DFT results

Q: What does hybrid DFT (HSE06) give for ordered Ga$_{0.2}$Al$_{0.8}$P in I-4m2 (biaxial ε$_{∥}$ = -1%, (001) plane)?
A: The calculated band gap is 2.3 eV.

Task: estimate the PBE+D3(BJ) result for TaPt4S10 in C2/m.
Answer: calculated band gap 0.0 eV

Task: estimate the PBE0@PBE result for PbNb2O6 in R3 (+0.5% biaxial strain in the (0001) plane).
Answer: calculated band gap 5.2 eV

Q: What does HSE06@PBE give for ordered Mg$_{0.75}$Zn$_{0.25}$O in Pmmm (+3.38% shear deformation between [001] and [100])?
A: The calculated band gap is 4.6 eV.

Q: What does hybrid DFT (HSE06) give for YScGaN3 in P3m1 (-3.6% biaxial strain in the (0001) plane)?
A: The calculated band gap is 1.6 eV.

Q: What does hybrid DFT (HSE06) give for TiSn3S8 in R-3m?
A: The calculated band gap is 1.4 eV.

Task: estimate the PBE0@PBE result for ordered Sn$_{0.5}$Ge$_{2.5}$N$_{4}$ in Pm.
Answer: calculated band gap 3.7 eV

Q: What does GW (G₀W₀@PBE) give for anatase-type SnO2 in I41/amd?
A: The calculated band gap is 3.1 eV.
As measured, SnO2 (rutile, P42/mnm) has a band gap of 3.59 eV.

Task: estimate the vdW-DF result for AgNiSn2 in P-3m1.
Answer: calculated band gap 0.0 eV

Q: What does PBE0@PBE give for LiGaAs$_{2}$O$_{7}$ in C2?
A: The calculated band gap is 5.1 eV.

Q: What does DFT (PBE) give for YGa$_{3}$ intermetallic in Pm-3m?
A: The calculated band gap is 0.0 eV.

Q: What does HSE06@PBE give for chalcopyrite magnesium silicon arsenide in I-42d?
A: The calculated band gap is 1.8 eV.
As measured, it has a band gap of 1.83 eV.